DFT results

Task: estimate the AM05 result for ZrRuSe (space group F-43m).
Answer: ΔE_f -0.6 eV/atom

Task: estimate the SevenNet-0 (machine-learned potential) result for MoNb₃C₂N₂ (space group P3m1).
Answer: average volume per atom 11 Å3/atom

Q: What does GGA-PBEsol give for HfTa₂NbC₄ (space group Pmm2)?
A: The ΔE_f is -0.8 eV/atom.

Task: estimate the r²SCAN result for Ag₃ScIn₂Te₆ (space group C2) (remark: without LO-TO splitting).
Answer: maximum zone-center phonon frequency (no LO-TO splitting) 233 cm^-1

Q: What does PET-OMat-S (machine-learned potential) give for RbYSe2 (space group R3m)?
A: The average volume per atom is 31 Å3/atom.

Task: estimate the GGA-PBEsol result for AgLaTiO4 (space group P4/nmm).
Answer: average volume per atom 14 Å3/atom
In the lab, it shows a volume of 13.31 Å³/atom (diffraction).

Task: estimate the GGA-PBEsol result for MgCd₄S₅ (space group I-4).
Answer: lowest zone-center optical phonon frequency (negative if imaginary) 58.56 cm^-1, mean high-frequency relative permittivity 5.751, average lattice thermal conductivity at 300 K 8.327 W m⁻¹ K⁻¹, basal-plane (⊥ c) lattice thermal conductivity at T = 300 K 8.602 W m⁻¹ K⁻¹, lattice contribution to the c-axis thermal conductivity at 300 K 7.778 W m⁻¹ K⁻¹ and directionally averaged lattice thermal conductivity at 300 K without isotope scattering 8.539 W m⁻¹ K⁻¹

Q: What does OFR2 give for CaSnCl₄ (space group C2/m) (at the lattice parameters of CaSnBr₄)?
A: The calculated E_gap is 3.0 eV.

Task: estimate the GFN1-xTB (tight binding) result for Ga₉NAs₈ (space group P31m) (+2.4% equibiaxial strain in (10-10), other strain components zero).
Answer: strain energy per atom 10.78 meV/atom and mean biaxial stress (tension positive) 3.011 GPa

Task: estimate the r²SCAN result for Cu₂ZnI₄ (space group P-42m).
Answer: hole effective mass (harmonic mean over directions) 0.690 m_0

Q: What does PET-OMAD-S (machine-learned potential) give for ZrTi2Si2 (space group P4/mbm)?
A: The G_VRH is 94.51 GPa, the polycrystalline Young's modulus (Hill) is 228.8 GPa, the elastic constant C11 is 291.0 GPa, the elastic constant C12 is 57.42 GPa, the elastic constant C13 is 75.62 GPa and the elastic constant C33 is 197.4 GPa.

Q: What does GGA-PBEsol give for BeHg₃S₄ (space group P-43m)?
A: The m_e* is 0.08 m_0.

Q: What does PET-MAD-S 1.6 (machine-learned potential) give for AgZn₂Ga (space group R3m) ([1-100]–[11-20] shear strain: +2.25%)?
A: The lowest zone-center optical phonon frequency (negative if imaginary) is 53.56 cm^-1.

Q: What does r²SCAN give for Pd₅PtCu₂ (space group I4/mmm)?
A: The average volume per atom is 14 Å3/atom.

Task: estimate the r²SCAN result for In3Ga2P4Sb (space group R3m) (+1.6% biaxial strain in the (0001) plane).
Answer: lowest zone-center optical phonon frequency (negative if imaginary) 31.22 cm^-1

Q: What does GGA-PBEsol give for In₂GaAs₂Bi (space group Cm)?
A: The average volume per atom is 29 Å3/atom.

Task: estimate the WC result for ferroelectric LiNbO₃ (+1% isotropic strain within the (11-20) plane).
Answer: strain energy per atom 1.760 meV/atom and mean biaxial stress (tension positive) 2.370 GPa

Q: What does SCAN+rVV10 give for Zr₄GaSnN₂ (space group P-6m2) (remark: doubtful: it includes the strain energy of another functional's geometry)?
A: The ΔE_f is -1.3 eV/atom.

Task: estimate the GGA-PBEsol result for BaSrN₂Cl (space group P-1).
Answer: ΔE_f -1.3 eV/atom

Q: What does HSE give for NiInSn (space group Ima2) (at the lattice parameters of AgInSn)?
A: The calculated E_gap is 0.0 eV.

Task: estimate the GGA-PBEsol result for SrV₂O₆ (space group C2/m).
Answer: bulk modulus B_0 31 GPa

Task: estimate the PET-OMat-S (machine-learned potential) result for Ga₇NP₃As₃ (space group R3m).
Answer: average volume per atom 21 Å3/atom

Task: estimate the r²SCAN result for Li2InI3 (space group P-4m2) (at 4 GPa).
Answer: average volume per atom 29 Å3/atom

Q: What does GGA-PBEsol give for NbRu7 (space group P-6m2) (remark: without LO-TO splitting)?
A: The maximum zone-center phonon frequency (no LO-TO splitting) is 267 cm^-1.